Calculated properties

CdIn2 (No. 225)
functional: DFT-r2SCAN
lowest optical phonon at the zone centre (negative if imaginary): 84.95 cm⁻¹

Be (No. 194)
functional: DFT-PBE
volume: 8 Å³ per atom
lab value: volume = 8.11 Å³/atom (diffraction)

D022-TiGa3 (I4/mmm)
functional: DFT-PBEsol
remark: without LO-TO splitting
highest zone-center phonon frequency: 276 cm⁻¹

rock-salt TiN (Fm-3m)
functional: DFT-PBE
volume: 10 Å³ per atom
lab value: volume = 9.49 Å³/atom (diffraction)